Tl3Al13S21 (Cm): calculated and measured properties

Volume
- calculated, HSE06: 23.62 Å³/atom
- calculated, r2SCAN: 23.3 Å³/atom
- expt.: 22.85 Å³/atom (295 K, diffraction)